HfV3C4 (space group #221)
functional: WC
electronic DOS in a window of about ±0.2 eV centered on the Fermi energy: 0.533 states/eV per atom

Cu2TlAlTe4 (space group I-42m)
functional: PET-OMAD-S+D3(BJ) (machine-learned potential)
enthalpy of formation: -0.08 eV per atom

PtPdAgZn (space group #47)
functional: DFT-PBEsol
remark: without LO-TO splitting
maximum zone-center phonon frequency (no LO-TO splitting): 218 1/cm

GdCuO2 (space group #194), -3% (0001) biaxial strain
functional: DFT (r2SCAN)
average volume per atom: 15.4 A^3/atom

Ir3Au (space group #166)
functional: AM05
electronic DOS in a window of about ±0.2 eV centered on the Fermi energy: 0.933 states/eV per atom
Fermi velocity averaged over the Fermi surface: 5.143 10⁵ m/s

YAuOS (space group #67)
functional: TASK
electron effective mass m*: 1.28 m_e

YInGe2O7 (space group C2), +1% biaxial strain in the (001) plane
functional: DFT-PBEsol
total energy per atom referenced to zero strain: 1.435 meV per atom
half-trace of the in-plane stress tensor (compression negative): 1.707 GPa

Ga2Al2N3P (space group #156)
functional: hybrid DFT (HSE06)
calculated band gap: 0.00 eV

In6P4SbAs (space group #8), -1.5% (010) biaxial strain
functional: DFT-PBEsol
wavenumber of the lowest-lying optical phonon at the Brillouin zone centre (negative if imaginary): 29.24 1/cm

La3As2Se (space group Immm)
functional: HISS
electronic DOS in a window of about ±0.2 eV centered on the Fermi energy: 0.238 states/eV per atom

CuAgAl10 (space group #12)
functional: MACE-MPA-0 (machine-learned potential)
average volume per atom: 16.1 A^3/atom

CoNi2Ga (space group #123)
functional: DFT (r2SCAN)
electronic DOS in a window of about ±0.2 eV centered on the Fermi energy: 0.586 states/eV per atom
Fermi velocity averaged over the Fermi surface: 2.856 10⁵ m/s
spin polarisation in the vicinity of the Fermi level: -62.60 %
largest local spin magnetic moment μ_spin: 1.790 Bohr magnetons

Cd4HgTe5 (space group R3m)
functional: PET-MAD-S 1.6+D3(BJ) (machine-learned potential)
bulk modulus K: 40 GPa

MgHfGeO5 (space group #36)
functional: DFT-PBEsol
shear sound speed (polycrystalline): 3.313 km s⁻¹
θD^el: 482.0 K

GeSi4 (space group I-4m2)
functional: TASK
calculated direct gap Eg,dir: 0.945 eV

HfMnAuRh (space group #216)
functional: hybrid DFT (HSE06)
wavenumber of the lowest-lying optical phonon at the Brillouin zone centre (negative if imaginary): 83.76 1/cm

Cd2ZnSe3 (space group #9)
functional: hybrid DFT (HSE06)
unit-cell parameter a: 7.333 Å
unit-cell edge length b: 12.74 Å
lattice parameter c: 7.315 Å
density: 5.426 g/cc
mean nearest-neighbour distance: 2.534 Å
conventional unit cell angle β: 109.2 degrees

MgLuPdAg (space group #216)
functional: DFT-PBEsol
electronic DOS in a window of about ±0.2 eV centered on the Fermi energy: 0.589 states/eV per atom
Fermi velocity averaged over the Fermi surface: 6.766 10⁵ m/s
GH: 27.06 GPa
Hill-averaged Young's modulus: 73.94 GPa
direction-averaged ωp: 6.634 eV
product of resistivity and electron mean free path, averaged over directions: 8.527 10⁻¹⁶ Ω m²

Bi2O2Se (space group I4/mmm)
functional: mBEEF
average volume per atom: 18.6 A^3/atom
observed: volume = 18.49 Å³/atom (diffraction)

Lu2Ni2Al (space group #71)
functional: SevenNet-l3i5 (machine-learned potential)
enthalpy of formation: -0.62 eV per atom

La2Ag3AuSi4 (space group #21), pressure: 4.5 GPa
functional: hybrid DFT (HSE06)
remark: without LO-TO splitting
maximum zone-center phonon frequency (no LO-TO splitting): 461 1/cm

SrCo3Al2 (space group #191)
functional: vdW-DF
electronic DOS in a window of about ±0.4 eV centered on the Fermi energy: 1.153 states/eV per atom
spin polarisation in the vicinity of the Fermi level: -52.71 %
largest local spin magnetic moment μ_spin: 0.724 Bohr magnetons

hexagonal CdS, pressure: 1.5 GPa
functional: DFT (r2SCAN)
average volume per atom: 24.9 A^3/atom
observed: CdS (P63mc) at ambient pressure: volume = 25.12 Å³/atom (diffraction)

Mg4HgS5 (space group R3m)
functional: hybrid DFT (HSE06)
calculated band gap: 2.31 eV